Simulation summary

Hf2TiSnS8, ultrathin sheet, +1.6% in-plane biaxial strain | HSE | calculated E_g^dir: 1.677 eV
Ag3Cu5O4 (Cm) | vdW-DF-cx | calculated E_g^dir: 0.338 eV
HfSiO4 (I4_1md) | AM05 | calculated E_g^dir: 3.329 eV
Sn2BiNbO6 (Amm2) | mBJ | calculated E_g^dir: 3.245 eV
InF3 (Pm-3m), on the lattice of ScF3 | vdW-DF2 | calculated E_g^dir: 4.438 eV [experiment: unstrained InF3 (R-3c): band gap 8.2 eV]
FeC2N2Te2 (C2/m) | HSE | calculated E_g^dir: 2.548 eV
Cd4Hg4S7Se (Pm), +1% biaxial strain in the (001) plane, other dimensions held | GGA-PBEsol (remark: doubtful: the gap is so narrow that the bands may be crossed or inverted) | calculated E_g^dir: 0.037 eV
BeZnSe2 (P3m1), +4.5% shear strain between [0001] and [11-20] | GGA-PBEsol | calculated E_g^dir: 1.970 eV
Sr2Nb2O7 (Cmc2_1) | GGA-PBEsol | calculated E_g^dir: 2.768 eV [experiment: band gap 4.0 eV (layered perovskite)]
Ba3ZrSn2O9 (P-3m1) | r²SCAN | calculated E_g^dir: 3.768 eV
MgTeO4 (Cmcm) | HSE06@PBE | calculated E_g^dir: 3.372 eV
ordered AlP0.5As0.5 (P3m1) | WC+SOC | calculated E_g^dir: 1.698 eV
ordered ZnS0.5Se0.5 (P3m1), +1% strain applied along the [11-20] axis | GGA-PBE | calculated E_g^dir: 1.350 eV
ordered Ge0.0625Si0.9375 (Amm2), +0.5% (010) biaxial strain | PBE0@PBE | calculated E_g^dir: 1.870 eV
In3GaSe3S (P3m1), -1% biaxial strain in the (0001) plane | HSE | calculated E_g^dir: 1.376 eV
Ge3Si3N8 (R3), +1.5% uniaxial strain along [0001], other dimensions held | HSE06@PBE | calculated E_g^dir: 4.510 eV
Na2SrSnO4 (P-6m2), +1.6% strain applied along the [0001] axis | GW (G0W0 from PBE) | calculated E_g^dir: 2.709 eV
Sb2Se2Te, ultrathin sheet, +0.75% in-plane biaxial strain | HSE06+D3(BJ) | calculated E_g^dir: 1.246 eV
InTe (C2/m) | PBE+D3(BJ) (remark: doubtful: the gap is so narrow that the bands may be crossed or inverted) | calculated E_g^dir: 0.212 eV [experiment: InTe (tetragonal TlSe-type, I4/mcm): band gap 0.4 eV (77 K, scanning tunnelling spectroscopy)]
PbCd5Se5Te (Cm) | HSE06@PBE | calculated E_g^dir: 1.959 eV
TiSi2O6 (C222), at 3 GPa | B3LYP | calculated E_g^dir: 6.406 eV
ScAlO3 (C2/c), at 8 GPa | GGA-PBE | calculated E_g^dir: 4.024 eV
Mg3Zn5SSe7 (Pm), +3% (010) biaxial strain | GGA-PBE | calculated E_g^dir: 1.266 eV
alpha-quartz GeO2 (P3221), at 1.5 GPa | AM05 | calculated E_g^dir: 3.466 eV [experiment: GeO2 (hexagonal, quartz type, P3121) at ambient pressure: band gap 6.6 eV]
CdF2, ultrathin sheet | HSEsol | calculated E_g^dir: 5.830 eV
Ga2Al2SbPAs2 (Aem2) | LDA | calculated E_g^dir: 0.688 eV
CdSnO2 (P4mm) | LDA | calculated E_g^dir: 0.941 eV
NaCl, under 4 GPa | GGA-PBE | calculated E_g^dir: 5.485 eV [experiment: NaCl (Fm-3m) at ambient pressure: band gap 8.7 eV (single crystal, direct)]
Mg2PCl (R3m) | LDA (remark: doubtful: the gap is so narrow that the bands may be crossed or inverted) | calculated E_g^dir: 0.073 eV
ordered Ge0.5Si0.5O2 (Cmmm), -2% strain applied along the [001] axis | HSE06@PBE | calculated E_g^dir: 5.117 eV
sperrylite (PtAs2) | GGA-PBEsol (remark: doubtful: the gap is so narrow that the bands may be crossed or inverted) | calculated E_g^dir: 0.777 eV
MoTe2, ultrathin sheet | HSE06@PBE | calculated E_g^dir: 1.712 eV